First-principles data

## LiGe2N3 (Cmc21, #36)
r2SCAN with spin–orbit coupling results
r2SCAN+SOC band gap: 3.48 eV
experiment: band gap = 4.16 eV

## cubic trilithium bismuthide (Fm-3m, #225)
r2SCAN with spin–orbit coupling results
r2SCAN+SOC band gap: 0.20 eV
experiment: band gap = 0.7 eV (thermal gap)

## Rb3La2BiSe6 (C2/m, #12)
r2SCAN with spin–orbit coupling results
r2SCAN+SOC band gap: 2.38 eV

## NaZnVO4 (I-4)
r2SCAN with spin–orbit coupling results
r2SCAN+SOC band gap: 3.56 eV

## Li2PdRh2O6 (C2/m, #12)
r2SCAN with spin–orbit coupling results
r2SCAN+SOC band gap: 0.72 eV

## YOF (P21/c)
r2SCAN with spin–orbit coupling results
r2SCAN+SOC band gap: 5.61 eV
experiment: YOF (R-3m): band gap = 7.2 eV (powder)

## Ba3YRhO6 (R-3c, #167)
r2SCAN with spin–orbit coupling results
r2SCAN+SOC band gap: 2.51 eV

## FrCuO2 (Cmcm, #63)
r2SCAN with spin–orbit coupling results
r2SCAN+SOC band gap: 1.32 eV

## C9H10N4O3 (P-1, #2)
r2SCAN with spin–orbit coupling results
r2SCAN+SOC band gap: 3.65 eV

## demicheleite-(I) (BiSI) (Pnma)
r2SCAN with spin–orbit coupling results
r2SCAN+SOC band gap: 1.33 eV
experiment: band gap = 1.51 eV (powder, diffuse reflectance)

## c-Zr3N4 (I-43d)
r2SCAN with spin–orbit coupling results
r2SCAN+SOC band gap: 0.98 eV
experiment: band gap = 1.6 eV (cubic (c-Zr3N4))

## Ca2Pt3O8 (R-3m, #166)
r2SCAN with spin–orbit coupling results
r2SCAN+SOC band gap: 1.50 eV

## Ruddlesden–Popper Ba3Sn2O7
r2SCAN with spin–orbit coupling results
r2SCAN+SOC band gap: 2.62 eV

## KCdZnCl5 (C2/c, #15)
r2SCAN with spin–orbit coupling results
r2SCAN+SOC band gap: 4.15 eV

## LaBiO2S (P3m1, #156)
r2SCAN with spin–orbit coupling results
r2SCAN+SOC band gap: 2.20 eV

## LiSr2IO6 (Fm-3m, #225)
r2SCAN with spin–orbit coupling results
r2SCAN+SOC band gap: 3.35 eV